Formula; Symmetry; experimental value; Theory; Remark; Result
KCrVF6 (potassium chromium vanadium fluoride); P6_3mc, #186; -; r²SCAN+U; -; "largest atomic moment 2.36 μB; magnetisation 0.00 T; lead of parallel spins over the best other order -61.5 meV per magnetic atom"
SrCoCuP2 (strontium cobalt copper phosphide); P4/nmm, #129; -; r2SCAN meta-GGA; -; "largest atomic moment 0.64 μB; magnetisation 0.08 T; size of the spin polarisation at Fermi level 14 %; lead of parallel spins over the best other order 0.0 meV per magnetic atom"
Pd2O3 (palladium oxide); R-3c, #167; -; r2SCAN meta-GGA; the magnetic order is undecided; "largest atomic moment 0.12 μB; magnetisation 0.08 T; size of the spin polarisation at Fermi level 8 %; lead of parallel spins over the best other order 1 meV per magnetic atom"
BaCrAlP2 (barium chromium aluminum phosphide); P4_2/mmc, #131; -; r2SCAN meta-GGA; -; "largest atomic moment 3.18 μB; magnetisation 0.00 T; lead of parallel spins over the best other order -271 meV per magnetic atom"
PdCs2GeCl6; Fm-3m, #225; -; r²SCAN+rVV10; -; "largest atomic moment 0.94 μB; magnetisation 0.00 T"
CuCrO4 (copper chromium oxide); P6_422, #181; -; r2SCAN meta-GGA; -; "largest atomic moment 0.62 μB; magnetisation 0.00 T; lead of parallel spins over the best other order -32 meV per magnetic atom"
BeVF4 (beryllium vanadium fluoride); Cmcm, #63; -; r²SCAN+U; -; "largest atomic moment 2.26 μB; magnetisation 0.00 T; lead of parallel spins over the best other order -9.6 meV per magnetic atom"
ZrWCoB6 (zirconium tungsten cobalt boride); Pmma, #51; -; r2SCAN meta-GGA; -; "largest atomic moment 0.26 μB; magnetisation 0.04 T; size of the spin polarisation at Fermi level 14 %; lead of parallel spins over the best other order 1 meV per magnetic atom"
Heusler MnRu2Sb; -; ordered moment 4.4 μB (for Mn, neutron diffraction); r²SCAN+rVV10; -; "largest atomic moment 3.83 μB; magnetisation 0.00 T; size of the spin polarisation at Fermi level 0.0 %; lead of parallel spins over the best other order -10 meV per magnetic atom"
NaFeO3; R-3; -; r²SCAN+U; -; "largest atomic moment 2.68 μB; magnetisation 0.00 T; lead of parallel spins over the best other order -87.6 meV per magnetic atom"
Cs3K2V3F11 (cesium potassium vanadium fluoride); C2/m, #12; -; r²SCAN+U; -; "largest atomic moment 2.20 μB; magnetisation 0.00 T; lead of parallel spins over the best other order -82.3 meV per magnetic atom"
CoNi5 intermetallic; C2/m, #12; -; r2SCAN meta-GGA; -; "largest atomic moment 2.00 μB; magnetisation 1.01 T; size of the spin polarisation at Fermi level 67 %; lead of parallel spins over the best other order 69 meV per magnetic atom"